DFT-PBE predicts that YTaO4 (space group P21) (+2.4% biaxial strain in the (001) plane) has a conduction-band effective mass of 1.43 m0.
DFT-PBEsol gives AuGaZr2O6 (space group Pmm2) (on the lattice of AuInZr2O6) a calculated bandgap of 0.00 eV.
DFT-PBE gives Ag<sub>3</sub>CdNiSe<sub>4</sub> (space group P-43m, No. 215) a mean density of states in a window of roughly ±0.2 eV centred on E<sub>F</sub> of 0.706 states/eV per atom, a spin polarisation near the Fermi level of 6.32 % and a largest local spin magnetic moment μ<sub>spin</sub> of 0.670 Bohr magnetons.
DFT (LDA) predicts that Mg<sub>2</sub>S<sub>3</sub>Se<sub>2</sub>Zn<sub>3</sub> (space group R3m, No. 160) has a conduction-band effective mass of 0.15 m0.
optB88-vdW gives a sheet of ZrSnSe4 (+0.5% uniaxial strain in its plane, at right angles to a shortest lattice vector) a mean density of states in a window of roughly ±0.2 eV centred on E<sub>F</sub> of 0.230 states/eV per atom, a strain energy per atom of 0.058 meV atom⁻¹ and an in-plane uniaxial stress (+ tensile, − compressive) of 0.221 N/m.
MACE-MPA-0+D3(BJ) (machine-learned potential) gives Sb2O3 (space group Fd-3m) (+1% biaxial strain in the (001) plane) a strain energy per atom of 0.478 meV atom⁻¹ and an average in-plane stress (σ<sub>xx</sub> + σ<sub>yy</sub>)/2 (tensile > 0) of 0.424 GPa.
WC gives CdCl<sub>6</sub>Cs<sub>2</sub>Pb (space group P4/mmm, No. 123) (biaxially strained by +1% in the (001) plane) a directionally averaged hole effective mass (harmonic mean) of 0.257 m0.
DFT-PBE predicts that SrZrPt2Bi2 (space group R3m) (+2.25% biaxial strain in the (0001) plane) (remark: doubtful) has a mean density of states in a window of roughly ±0.2 eV centred on E<sub>F</sub> of 0.126 states/eV per atom.
DFT (r2SCAN) predicts that trimanganese tellurate (Mn<sub>3</sub>TeO<sub>6</sub>) (space group R-3, No. 148) (biaxially strained by -0.75% in the (11-20) plane) (remark: not the ground state) has a calculated bandgap of 0.61 eV. In the lab, Mn3TeO6 (R-3) shows an optical gap of 2.6 eV (from a plot for an indirect gap, at room temperature, by diffuse reflectance, on a powder).
PET-OMat-S+D3(BJ) (machine-learned potential) predicts that ordered Sc<sub>0.5</sub>In<sub>0.5</sub>N (space group P-4m2, No. 115) has a min. optical phonon freq. at Γ (imag. as negative) of 155.0 cm-1.
DFT (LDA) gives HfSi2C3 (space group P3m1) a formation enthalpy of -0.07 eV per atom.
DFT-PBEsol predicts that Bi2O2Se (space group I4/mmm) (-2.4% uniaxial strain along [001]) has an a-axis lattice constant of 3.894 Å, a unit cell dimension c of 11.86 Å, a mass per unit volume of 9.771 g/cc, a mean nearest-neighbour distance of 2.498 Å, a d<sub>min</sub>(Bi–first shell) of 2.312 Å and a longest Bi–X distance (X = first-shell neighbor) of 2.312 Å. Measurements on unstrained Bi2O2Se (tetragonal layered, I4/mmm) find a = 3.88, c = 12.16 Å.
DFT-PBE predicts that LaLuO3 (space group P3m1) has a formation enthalpy of -3.40 eV per atom.
DFT-PBEsol gives Cu<sub>5</sub>NiSn<sub>2</sub> (space group Pmm2, No. 25) (+2.4% strain along [001], no Poisson relaxation) a mean density of states in a window of roughly ±0.2 eV centred on E<sub>F</sub> of 0.344 states/eV per atom and a longitudinal stress in uniaxial tension (+) or compression (−) of 3.719 GPa.
WC predicts that LiPd (space group R-3m, No. 166) has a formation enthalpy of -0.41 eV per atom.
DFT-PBEsol predicts that ordered In<sub>0.5</sub>Ga<sub>0.5</sub>N (space group Cm, No. 8) (uniaxially strained by +1% along [001]) has an a-axis lattice constant of 12.33 Å, a lattice constant b of 3.336 Å, a unit cell dimension c of 8.092 Å, a mass per unit volume of 6.595 g/cc, a mean nearest-neighbour distance of 2.012 Å and a d<sub>min</sub>(Ga–first shell) of 1.918 Å.
DFT (LDA) gives Fe<sub>3</sub>Ni<sub>3</sub>Pt<sub>2</sub> (space group P4mm, No. 99) (remark: doubtful) a mean density of states in a window of roughly ±0.2 eV centred on E<sub>F</sub> of 0.986 states/eV per atom and a spin polarisation near the Fermi level of -33.54 %.
DFT-PBE gives cubic lanthanum aluminium oxide (space group Pm-3m, No. 221) (+1.6% strain along [111], no Poisson relaxation) a strain energy per atom of 3.286 meV atom⁻¹ and a longitudinal stress in uniaxial tension (+) or compression (−) of 5.921 GPa.
DFT (LDA) predicts that Cd<sub>6</sub>S<sub>3</sub>SeTe<sub>2</sub> (space group P3m1, No. 156) (biaxially strained by +1% in the (11-20) plane) has a mean atomic volume of 27.6 Å³ per atom.
DFT-PBEsol gives Ge<sub>4</sub>NbZr (space group F222, No. 22) (using the TiNbGe<sub>4</sub> cell parameters) a mean density of states in a window of roughly ±0.2 eV centred on E<sub>F</sub> of 0.282 states/eV per atom.
DFT-PBEsol predicts that CuRu<sub>3</sub> (space group Pmm2, No. 25) has a mean atomic volume of 13.0 Å³ per atom.
DFT (r2SCAN) gives copper(II) sulphide (CuS) (space group P4<sub>2</sub>/mmc, No. 131) (uniaxially strained by -3% along [110]) a mean atomic volume of 17.8 Å³ per atom. Experimentally, unstrained CuS (P63/mmc) has a volume of 16.97 Å³/atom (diffraction).
GW (G0W0@PBE) predicts that cesium hexachlorotellurate(IV) (Cs<sub>2</sub>TeCl<sub>6</sub>) (space group Fm-3m, No. 225) has a calculated bandgap of 3.86 eV. Measurements on it find an optical gap of 3.15 eV (powder, 300 K, UV-vis absorption).
EAM (force field) predicts that L10 CoPt has a G<sub>H</sub> of 66.72 GPa, a Hill-averaged Young's modulus of 182.9 GPa, a single-crystal elastic constant C11 of 346.4 GPa, a single-crystal elastic constant C12 of 165.9 GPa, a single-crystal elastic constant C13 of 212.1 GPa and a single-crystal elastic constant C33 of 261.9 GPa. When CoPt (phase not stated) is measured, the Young's modulus is 196.13 GPa (tempered after quenching, partly ordered).